DFT results

Q: What does HSE06@PBE give for an isolated sheet of SnZrS4?
A: The ionization potential (IP) is 7.12 eV.

Task: estimate the r²SCAN result for Fe2Se3O9 (P63/m) (uniaxially strained by +3% along [0001]) (remark: not the ground state).
Answer: largest local magnetic moment (spin contribution) 4.119 Bohr magnetons, energy difference ΔE with respect to the unstrained lattice 3.944 meV/atom and uniaxial normal stress (compression negative) 3.302 GPa

Q: What does LDA give for Fe3Pt4Ni5 (Pmmm) (+2.4% uniaxial strain along [001], other dimensions held)?
A: The magnetization M is 1.13 μ_B/atom.

Task: estimate the GGA-PBEsol result for GaScLa2O6 (P21/c) (remark: without LO-TO splitting).
Answer: highest-frequency Γ mode without LO–TO splitting 673 1/cm

Task: estimate the GGA-PBEsol result for rock-salt BaSe.
Answer: total (electronic + ionic) dielectric constant 13.7
In experiments on it, the static permittivity is 10.7.

Q: What does MACE-MPA-0+D3(BJ) (machine-learned potential) give for RbNaO8Br2 (R3m) (remark: without LO-TO splitting)?
A: The highest-frequency Γ mode without LO–TO splitting is 855 1/cm.

Q: What does GGA-PBEsol give for AlGaIn2O6 (Cm)?
A: The heat of formation is -2.08 eV atom⁻¹.

Task: estimate the GGA-PBE result for Zn2HgMgTe4 (P-4m2) (ε = -2.25% along [100], all other strain components zero).
Answer: avg. NN distance r_NN 2.708 angstrom, shortest bond length from Zn to its first coordination sphere 2.664 angstrom and d_max from Zn to its first coordination shell 2.690 angstrom

Task: estimate the PET-OMAD-S+D3(BJ) (machine-learned potential) result for Zr3N2O3 (Cmc21) ((001)-plane biaxial strain: -0.75%).
Answer: average volume per atom 13.8 Å3/atom

Q: What does GGA-PBEsol give for Ni2PtCo2 (R3m) ((0001)-plane biaxial strain: +2.4%)?
A: The lattice parameter a is 2.624 angstrom, the c lattice constant is 30.17 angstrom, the crystal density is 11.91 g/cm^3, the avg. NN distance r_NN is 2.470 angstrom, the shortest bond length from Pt to its first coordination sphere is 2.622 angstrom and the d_max from Pt to its first coordination shell is 2.645 angstrom.

Task: estimate the HSE06@PBE result for ordered In0.5Al0.5P (R3m) (at the lattice parameters of GaAlP2).
Answer: calculated min. direct gap 3.016 eV
In experiments on In0.5Al0.5P (alloy, F-43m), the smallest direct gap is 2.61 eV (film, 6e+17 carriers per cm³, p-type cladding layer in laser structure, photoreflectance).

Q: What does GGA-PBEsol give for VZr2N3 (C2/m) ((001)-plane biaxial strain: +1%)?
A: The d_max from N to its first coordination shell is 2.338 angstrom and the out-of-plane strain ε_⊥ for the (001) orientation is -0.406 %.

Task: estimate the GGA-PBE result for TiPb2SiO6 (P4/mmm) (under 5 GPa).
Answer: volume strain ε_V -2.530 %

Q: What does GLLB-SC give for HgPNI2 (Amm2) (under 1 GPa)?
A: The calculated min. direct gap is 1.803 eV.

Task: estimate the GGA-PBEsol result for Sb2B3N5 (R3m) (+2% uniaxial strain along [0001], other dimensions held).
Answer: calculated band gap 0.00 eV

Q: What does GGA-PBEsol give for an isolated sheet of NbHfSe4 (ΔL/L_0 = +1% along the in-plane direction orthogonal to a shortest lattice vector, other dimensions clamped)?
A: The avg. NN distance r_NN is 2.611 angstrom, the z_max − z_min of the atomic positions is 3.251 angstrom, the shortest bond length from Nb to its first coordination sphere is 2.604 angstrom and the d_max from Nb to its first coordination shell is 2.606 angstrom.

Task: estimate the GGA-PBE result for Ba2BiTaO6 (I4/m).
Answer: calculated band gap 2.64 eV
Experiment gives Ba2BiTaO6 (R-3) a band gap of 3.2 eV (film, 40 nm, optical absorption).

Task: estimate the LDA+U result for TiSiO4 (P63mc) (remark: doubtful).
Answer: orientationally averaged effective hole mass (harmonic average) 1.820 m₀

Q: What does PBE+D4 give for ordered AlP0.5As0.5 (R3m)?
A: The stiffness matrix element C13 is 40.66 GPa, the stiffness matrix element C33 is 158.8 GPa and the stiffness matrix element C44 is 39.54 GPa.

Task: estimate the SevenNet-0 (machine-learned potential) result for SnBaO2S (P4/mmm).
Answer: lowest ω_opt(Γ) (< 0 if imaginary) -109.3 1/cm

Task: estimate the HSE result for Al3GaSc2N6 (P-1).
Answer: calculated band gap 2.60 eV

Q: What does PBE+D3 give for ordered InSe0.5S0.5 (P63mc)?
A: The calculated band gap is 0.53 eV.

Q: What does GGA-PBE give for GeSi5C6 (P3m1) (at the lattice parameters of PbSi5C6)?
A: The orientationally averaged effective hole mass (harmonic average) is 0.552 m₀.

Q: What does MACE-MPA-0 (machine-learned potential) give for CsCl-type CoBe?
A: The VRH shear modulus G is 101.2 GPa, the VRH Young's modulus is 253.4 GPa, the stiffness matrix element C11 is 301.9 GPa, the stiffness matrix element C12 is 103.7 GPa, the stiffness matrix element C44 is 102.7 GPa and the polycrystalline Poisson's ratio ν (Hill average) is 0.251.